Computed values

crystal	space group	case	functional	remark	cell volume per atom [Å3/atom]	experiment
Cs2KRbSe2	P-4m2	-	r2SCAN meta-GGA	-	46	-
hcp Cd	P63/mmc, hexagonal	-	r2SCAN+SOC	-	22	volume = 21.59 Å³/atom (diffraction)
Cu2CdSiSe4	I-42m, tetragonal	-	LC-ωPBE	-	22	-
ScRhIr2	P4/mmm, tetragonal	-	MS-B86bl	-	15	-
CaPN	P21/m, monoclinic	-	DFT (PBEsol)	-	16	-
VSe	P63/mmc, hexagonal	(0001) in-plane biaxial strain of -1.6%	r2SCAN meta-GGA	not the ground state	19	unstrained VSe (P63/mmc): volume = 16.59 Å³/atom (diffraction)
Cu2HgSnS4	I-42m, tetragonal	uniaxially strained by -1.6% along [100]	DFT (PBEsol)	-	21	-
Sc3CuNi2	P4/mmm, tetragonal	-	HSE06 hybrid DFT	-	16	-
NaNCO	R3m, rhombohedral	P = 5 GPa	DFT (PBEsol)	-	12	NaNCO (R3m) at ambient pressure: volume = 13.93 Å³/atom (diffraction)
RbMgBi	P4/nmm	-	PET-OMat-S (machine-learned potential)	-	37	-
CdGeAsSb	Cc, monoclinic	-	SevenNet-0 (machine-learned potential)	-	29	-
Ca3Sb2S4Te2	R-3m, rhombohedral	-	HSE06+D3(BJ)	-	25	-
zinc-blende MgSe	F-43m	-	r2SCAN+D3(BJ)	-	26	-
LiYSeTe	P3m1, trigonal	-	r2SCAN meta-GGA	-	28	-
InMnO3	P63/mmc, hexagonal	P = 3 GPa	SevenNet-l3i5 (machine-learned potential)	-	12	-
SrAuCuSi2	I-4m2, tetragonal	uniaxially strained by -0.8% along [001]	DFT (PBEsol)	-	18	-